DFT results

Ti2IrRhSb2 (space group P-4m2, no. 115) by PBEsol => cell volume per atom 18.8 A^3/atom
HfZrRuN3 (space group P3m1, no. 156) by PET-OMat-S (machine-learned potential) => E_f -1.10 eV per atom
rutile GeO2 (space group P42/mnm), -2.25% biaxial strain in the (110) plane, other dimensions held by r2SCAN => lowest optical-branch frequency at the BZ center (negative for an imaginary mode) 136.9 cm^-1, mean high-frequency relative permittivity 3.838, orientationally averaged refractive index in the long-wavelength limit 1.959; vs lab value: unstrained GeO2 (P42/mnm): electronic permittivity = 4.1 (in the basal plane); unstrained GeO2 (tetragonal, rutile, P42/mnm): refractive index = 2.05
Na3MoO3F3 (space group R3, no. 146), ε_biax = -4.5% in the (0001) plane by HSE06 => calculated Eg (direct) 5.838 eV
Hf3SnO8 (space group I-42m, no. 121) by PET-OMat-S (machine-learned potential) (remark: doubtful: the cell and its end members may not have kept one structure) => mixing enthalpy with respect to P42/nmc HfO2 and P42/nmc SnO2 -2.721 meV atom⁻¹
Y2ZnSi (space group Amm2, no. 38), keeping the Y2ZnAl lattice by HSE06 => density of electronic states g(E) within roughly 0.2 eV on either side of the Fermi level 0.847 states/eV per atom, mean carrier speed at the Fermi energy 3.086 10⁵ m/s
HgO2 (space group Pa-3, no. 205) by BLYP => lowest optical-branch frequency at the BZ center (negative for an imaginary mode) 53.63 cm^-1
2H-GaS, -0.75% uniaxial deformation along [0001] by HSE06+D3(BJ) => calculated Eg (direct) 2.707 eV; vs lab value: unstrained GaS (P63/mmc): smallest direct gap = 3.05 eV
L12 AgCu3 (space group Pm-3m, no. 221) by HSE06 => cell volume per atom 13.5 A^3/atom
AuZnAl4 (space group I4_1/amd, no. 141) by r2SCAN+rVV10 => cell volume per atom 17.5 A^3/atom
GaSiIO6 (space group P312, no. 149) by r2SCAN => conduction-band effective mass 0.51 m0
Cu2O (space group Pn-3m, no. 224), +1.5% uniaxial deformation along [111] by r2SCAN => unit cell dimension a 4.247 angstrom, volumetric mass density 6.206 g/cc, average nearest-neighbor distance 1.839 angstrom, minimum first-shell coordination distance d_min of Cu 1.838 angstrom, maximum first-shell bond length around copper 1.841 angstrom, average transverse strain -0.723 %; vs lab value: unstrained Cu2O (Pn-3m): density = 6.14 g/cm³ (298 K); unstrained Cu2O (cubic, Pn-3m): a = 4.26 Å
Ga3Al4Sb7 (space group R3m, no. 160) by optB86b-vdW (remark: doubtful: it includes the strain energy of another functional's geometry) => E_f -0.14 eV per atom
ordered Sn0.5Si0.5O2 (space group Cmmm, no. 65), applied [001]–[010] shear of +4.5% by r2SCAN => E(ε) − E(0) 5.341 meV atom⁻¹, τ_shear 3.845 GPa
Ca2RhZn3 (space group R-3m, no. 166) by r2SCAN => unit cell dimension a 5.382 angstrom, lattice constant c 13.32 angstrom, volumetric mass density 5.652 g/cc, average nearest-neighbor distance 2.847 angstrom
HfCuNi (space group I4mm, no. 107) by r2SCAN+rVV10 => cell volume per atom 14.2 A^3/atom